Computed values

## GaAl₄P₄As in No. 160
SevenNet-0 (machine-learned potential) results
mean atomic volume: 21 Å³/atom

## copper gallium sulfide in No. 187
PBE+D3(BJ) results
formation enthalpy: -0.3 eV/atom

## IrRhNiAl3 in P3m1
LAK results
density of states N(E) averaged over approximately EF ± 0.2 eV: 0.516 states/eV per atom

## GeMnO3 in R-3
HSE06 results
max. atomic spin moment ms: 2.964 μ_B
experimental value: GeMnO3 (orthopyroxene (enstatite type), Pbca): ordered moment 4.04 μB (for Mn, 4.2 K, second Mn sublattice, neutron diffraction)

## hexagonal diamond silicon in No. 194, +2.4% biaxial strain in the (0001) plane
SCC-DFTB (tight binding) results
minimum optical phonon frequency ω_min at the Γ point (imaginary modes negative): 126.8 cm^-1

## InB₂N₃ in No. 38
rev-vdW-DF2 results
mean atomic volume: 11 Å³/atom

## BaSr2O3 in P-3m1, P3m1 order with 33% unlike pairs
SevenNet-l3i5 (machine-learned potential) results
mean atomic volume: 19 Å³/atom

## CdCoPO₅ in No. 5
r2SCAN results
total magnetic moment per atom: 0.2 μB per atom

## In₂AlTe₂S₂ in No. 156, at 3 GPa
PBE+D3(BJ) results
mean atomic volume: 26 Å³/atom

## Ag₂Cu₃InSn₂ in No. 6, +4.5% shear strain between [001] and [010]
r2SCAN results
mean nearest-neighbour distance: 2.635 angstrom
shortest In–neighbor distance in the first coordination shell: 2.746 angstrom
distance from In to its farthest first-shell neighbor: 3.003 angstrom

## Sn₆Bi₃I₂Cl in No. 12, at 0.5 GPa
HSEsol results
calculated energy band gap: 0.0 eV

## Ga₆AlP₃As₄ in No. 160
r2SCAN results
electron effective mass: 0.20 m0

## HgZn3S2Se2 in Amm2, -1% biaxial strain in the (010) plane
Stillinger-Weber (force field) results
strain energy per atom: 1.759 meV/atom
average in-plane normal stress (+ tensile, − compressive): -1.255 GPa

## KYHf₂O₆ in No. 123
PBE results
electron effective mass: 0.50 m0

## MnFe₂CoNi₈ in No. 123, -3% uniaxial strain along [001]
PET-OMat-S (machine-learned potential) results
mean atomic volume: 11 Å³/atom

## AuCuSn₂ in No. 164, +0.75% uniaxial strain along [1-100]
revPBE+D3(BJ) results
remark: doubtful: the k-mesh, or the interpolation on it, may be too coarse
density of states N(E) averaged over approximately EF ± 0.2 eV: 0.315 states/eV per atom
mean Fermi speed: 11.41 10⁵ m/s

## LaPt₂GePb in No. 25
MS2 results
remark: doubtful: it includes the strain energy of another functional's geometry
formation enthalpy: -0.8 eV/atom

## In3Al2GaSe4Te2, sheet, +3% uniaxial strain along a shortest lattice vector
PBEsol results
ionization energy: 5.7 eV

## RbFe₂S₃ in No. 63
PBE results
density of states N(E) averaged over approximately EF ± 0.4 eV: 0.630 states/eV per atom
spin polarization near the Fermi level: -9.22 %
max. atomic spin moment ms: 0.351 μ_B

## GeSiO₄ in No. 5, -3.6% biaxial strain in the (001) plane, other dimensions held
vdW-DF-cx results
remark: doubtful
directionally averaged hole effective mass (harmonic mean): 3.485 m0

## NaCu₃S₂ in No. 12
PBEsol results
remark: doubtful: the gap is so narrow that the bands may be inverted
directionally averaged hole effective mass (harmonic mean): 0.838 m0

## strontium digermanide in No. 139
MACE-MPA-0 (machine-learned potential) results
c11: 41.00 GPa
c12: 25.87 GPa
c13: -1.64 GPa
c33: 117.5 GPa
c44: -6.61 GPa

## NbWSe₄ in No. 187
PBE+D3(BJ) results
a-axis lattice constant: 3.345 angstrom
c-axis length: 12.64 angstrom
mass per unit volume: 8.034 g/cc
mean nearest-neighbour distance: 2.562 angstrom
shortest Se–neighbor distance in the first coordination shell: 2.546 angstrom
distance from Se to its farthest first-shell neighbor: 2.577 angstrom

## rock-salt InN in Fm-3m
LDA results
B0: 194 GPa
experimental value: bulk modulus 170 GPa

## ZrSi2O6 in C2
PBE results
mass per unit volume: 2.746 g/cc
mean nearest-neighbour distance: 1.669 angstrom
a-axis lattice constant: 9.981 angstrom
unit cell dimension b: 5.003 angstrom
c-axis length: 5.898 angstrom
conventional unit-cell parameter β: 91.87 °

## HfVO4 in I-4m2, no spin
PBEsol results
remark: doubtful
density of states N(E) averaged over approximately EF ± 0.4 eV: 0.603 states/eV per atom

## rhombohedral Bi in R-3m
PBE results
remark: doubtful
density of states N(E) averaged over approximately EF ± 0.4 eV: 0.191 states/eV per atom

## Pb₃HfTiO₇ in No. 107
PBEsol results
mean atomic volume: 14 Å³/atom

## Ta₃Nb₂VN₆ in No. 174, +0.5% uniaxial strain along [0001]
PBE results
avg. transverse strain εT: -0.095 %

## strontium nitride chloride in No. 166, -1.5% biaxial strain in the (0001) plane
LAK results
strain energy per atom: 4.460 meV/atom
average in-plane normal stress (+ tensile, − compressive): -1.868 GPa

## Sr2HfGeO6 in Fm-3m
r²SCAN+rVV10 results
B0: 193 GPa

## In2Sc3Al3N8 in Cm, on the lattice of In2Ga3Al3N8
PBE results
directionally averaged hole effective mass (harmonic mean): 0.956 m0